Calculated properties

| Compound | Symmetry | System | Theory | Remark | Result | lab value |
|---|---|---|---|---|---|---|
| tetragonal CrHS2 | I41md, #109 | - | DFT (PBE) | - | maximum local magnetic moment 2.67 Bohr magnetons; spontaneous magnetization 0.53 T; ferromagnetic stabilization energy relative to the lowest competing magnetic order 18 meV per magnetic atom | - |
| Rb2PtS2 | Immm | - | r2SCAN meta-GGA | - | V/N 26.4 Å³/atom | volume = 26.33 Å³/atom (diffraction) |
| tetragonal BeZrN2 | I-42d, #122 | - | HSE06 hybrid DFT | - | calculated band gap Eg 2.96 eV | - |
| trigonal MoTeSe | P3m1, #156 | - | r2SCAN+rVV10 | - | calculated band gap Eg 0.20 eV | - |
| CsCoO2 | P-1 | - | r2SCAN+U | - | maximum local magnetic moment 2.71 Bohr magnetons; spontaneous magnetization 0.00 T; ferromagnetic stabilization energy relative to the lowest competing magnetic order -238.4 meV per magnetic atom | CsCoO2 (Cmce): ordered moment = 2.628 μB (for Co, 300 K, neutron powder diffraction) |
| monoclinic YZr3N5 | Cm, #8 | - | HSE06 hybrid DFT | - | calculated minimum direct band gap 3.24 eV | - |
| KCrF3 | I4/mcm | - | r2SCAN+U fit to orders | - | θCW (fit to energies of magnetic configurations) 133 K | Curie-Weiss temperature = 5 K (tetragonally distorted perovskite) |
| tetragonal CaTcAsH | P4/nmm, #129 | - | r2SCAN meta-GGA | the magnetic order is undecided | maximum local magnetic moment 0.63 Bohr magnetons; spontaneous magnetization 0.12 T; magnitude of the spin polarization at the Fermi level 15 %; ferromagnetic stabilization energy relative to the lowest competing magnetic order 0.3 meV per magnetic atom | - |
| orthorhombic NbNiIr | Pmmn, #59 | - | r2SCAN meta-GGA | - | V/N 14.2 Å³/atom | - |
| monoclinic Pt2C2O2Cl3 | Cm, #8 | compare: mixture | LDA against the same mixture | - | LDA energy relative to the mixture of competing phases 150 meV per atom | - |
| orthorhombic CaPdH2 | Pmma, #51 | - | r2SCAN meta-GGA | - | V/N 12.1 Å³/atom | - |
| tetragonal Ba2CoSbO6 | P4/mmm, #123 | - | r2SCAN meta-GGA | - | maximum local magnetic moment 2.87 Bohr magnetons; spontaneous magnetization 0.00 T; ferromagnetic stabilization energy relative to the lowest competing magnetic order -172 meV per magnetic atom | - |
| cubic Nb6AlSn | Pm-3, #200 | - | DFT (PBE) | - | shear modulus 38 GPa; elastic modulus (E) 106 GPa | - |
| tetragonal CePt4Al4 | P4/nmm, #129 | - | r2SCAN meta-GGA | - | V/N 17.0 Å³/atom | - |
| rhombohedral SrHf(BO3)2 | R-3, #148 | - | PBEsol, at 300 K with vibrations | - | mean atomic volume at T = 300 K from the PBEsol functional with lattice vibrations 12.14 Å³/atom | - |
| tetragonal Rb3NiF6 | I4/m, #87 | - | r2SCAN+U | - | formation enthalpy -2.60 eV per atom | - |
| orthorhombic CsNa2Br3 | Immm, #71 | - | HSE06 hybrid DFT | - | calculated minimum direct band gap 5.25 eV | - |
| ThP2S6 | P42/m | - | r2SCAN+rVV10 | - | net magnetic moment μ 0.00 Bohr magnetons per atom | - |
| YCo2Si2 | I4/mmm | compare: elements | RPBE | - | V_RPBE 14.99 Å³/atom; E_form (GGA-RPBE) -0.788 eV per atom | - |
| tetragonal SrCeAlO4 | I4mm, #107 | - | r2SCAN meta-GGA | - | V/N 12.5 Å³/atom | - |
| tetragonal K5CuO2Te | P4/mmm, #123 | - | r2SCAN+rVV10 | - | calculated band gap Eg 1.31 eV | - |
| monoclinic VB3O6 | C2/c, #15 | - | r2SCAN+U | - | ρ 2.73 g/cm3; formation energy with respect to competing phases 50 meV per atom | - |
| hexagonal RbLiBeF4 | P63, #173 | - | r2SCAN meta-GGA | - | V/N 14.3 Å³/atom | - |
| monoclinic Li2Fe2(PO4)(P2O7) | Cm, #8 | - | r2SCAN+U | - | net magnetic moment μ 0.00 Bohr magnetons per atom | - |